Simulation summary

| Crystal | Symmetry | System | Theory | Remark | Volume [Å³ per atom] | experiment |
|---|---|---|---|---|---|---|
| cubic ZnPt6Sb | Fm-3m, cubic | - | DFT (PBEsol) | - | 15.4 | - |
| orthorhombic Zn2MgSeTe2 | Imm2, orthorhombic | - | rev-vdW-DF2 | - | 28.3 | - |
| monoclinic InTe | C2/m, monoclinic | - | PET-OMAD-S+D3(BJ) (machine-learned potential) | - | 32.9 | InTe (Fm-3m): volume 29.22 Å³/atom (diffraction) |
| orthorhombic Al3InP2As2 | Amm2, orthorhombic | - | DFT (r2SCAN) | - | 22.9 | - |
| La2Cu2Sn | Cmmm | - | PET-OMat-S (machine-learned potential) | - | 24.2 | - |
| tetragonal TaTi3CN3 | P4/mmm, tetragonal | - | GFN1-xTB (tight binding) | - | 8.7 | - |
| CdPb5Se3Te3 | P3m1 | - | DFT (PBEsol) | - | 36.6 | - |
| cubic GaIrHfMg | F-43m, cubic | - | BLYP | - | 17.7 | - |
| tetragonal AlPt | P4/nmm, tetragonal | - | DFT (r2SCAN) | - | 14.8 | - |
| Cd2Hg2ZnS5 | R3m | - | HISS+SOC | - | 24.0 | - |
| monoclinic Pb2Sb2O4IBr | Pm, monoclinic | - | SevenNet-0+D3(BJ) (machine-learned potential) | doubtful: it relaxed to a cell whose proportions differ from the given one's by over 8% | 22.7 | - |
| tetragonal Cr2MoNbC2 | P4mm, tetragonal | - | DFT (PBEsol) | - | 11.0 | - |
| rhombohedral RbBrCl2 | R-3m, rhombohedral | - | PET-MAD-S 1.6 (machine-learned potential) | - | 30.9 | - |
| VInO4-I | - | - | DFT (PBEsol) | - | 13.8 | VInO4 (Cmcm): volume 13.53 Å³/atom (diffraction) |
| tetragonal AlPd2Y3 | P4/mmm, tetragonal | - | r2SCAN+SOC | - | 22.2 | - |
| rhombohedral Mg2SbN | R-3m, rhombohedral | - | HSE12+SOC | - | 16.5 | - |
| trigonal Zn4Hg2S3Se3 | P3m1, trigonal | - | DFT (LDA) | - | 22.0 | - |
| AgRu7 | P4/mmm | - | DFT (r2SCAN) | - | 14.0 | - |
| orthorhombic MoBiSr4H4 | Cmmm, orthorhombic | - | DFT (PBEsol) | - | 22.3 | - |
| orthorhombic CaKBr3 | Cmcm, orthorhombic | biaxially strained by -1.5% in the (001) plane | PET-OMat-S (machine-learned potential) | - | 33.1 | - |
| monoclinic SnBr2 | C2/m, monoclinic | under uniaxial strain of -0.75% in the [100] direction | r2SCAN+rVV10 | - | 31.1 | - |
| cubic InPtTiLi | F-43m, cubic | - | DFT (PBEsol) | - | 15.5 | - |
| monoclinic AlCuS2 | C2, monoclinic | - | DFT (PBEsol) | - | 20.2 | AlCuS2 (I-42d): volume 18.38 Å³/atom (diffraction) |
| rhombohedral InB4P3As2 | R3m, rhombohedral | P = 6 GPa | MACE-MPA-0 (machine-learned potential) | - | 14.1 | - |
| orthorhombic Cu2LiKBr4 | I222, orthorhombic | under uniaxial strain of -1% in the [010] direction | PBEsol+D3 | - | 24.2 | - |
| rhombohedral Mo3N2 | R-3m, rhombohedral | - | DFT (PBEsol) | - | 11.0 | - |
| Ga2TeSe | R-3m | - | DFT (PBEsol) | - | 22.2 | - |
| orthorhombic Mo2NbC | Cmcm, orthorhombic | - | DFT (PBEsol) | - | 13.0 | - |
| tetragonal In3BN2P2 | P-4m2, tetragonal | biaxially strained by -0.75% in the (001) plane | PET-OMAD-S (machine-learned potential) | - | 16.4 | - |
| monoclinic Al4Se3Po2 | C2/m, monoclinic | - | HSE12s | - | 23.4 | - |
| normal spinel Al2MgO4 | - | under uniaxial strain of +2.4% in the [111] direction | r2SCAN+D3(BJ) | - | 9.5 | unstrained Al2MgO4 (Fd-3m): volume 9.42 Å³/atom (diffraction) |
| orthorhombic MoTaN2 | Pmm2, orthorhombic | - | hybrid DFT (HSE06) | - | 10.3 | - |